DFT results

Within DFT (r2SCAN), tetragonal chromium monoboride is found to have a volume of 8 A^3/atom. Measurements on CrB (Cmcm) find a volume of 8.50 Å³/atom (diffraction).
Within MACE-MPA-0 (machine-learned potential), NiCu6 in P-1, #2 is found to have a volume of 12 A^3/atom.